NaLaTi2O6 (sodium lanthanum titanate) [#121] was studied in MACE-MPA-0 (machine-learned potential), where its formation enthalpy equals -3.2 eV per atom. Within HSE06@PBE, a two-dimensional (2D) nanosheet of InCl (indium(I) chloride) is found to have a calculated direct band gap of 3.536 eV. Within PBE, vacancy-ordered double perovskite cesium hexachloromolybdate(IV) is found to have an elastic constant C44 of 5.03 GPa, a highest spin moment of any atom of 1.654 Bohr magnetons, a Hill-averaged Poisson ratio of 0.320, a polycrystalline longitudinal sound velocity of 2.063 km s⁻¹, an isotropic aggregate VS of 1.062 km s⁻¹ and a θD from the mean sound velocity of 110.5 K. Within SevenNet-l3i5 (machine-learned potential), PbZrO3 [Amm2] is found to have a volume per atom of 15 Å3/atom. When PbZrO3 (Amm2) is measured, the volume is 14.36 Å³/atom (diffraction).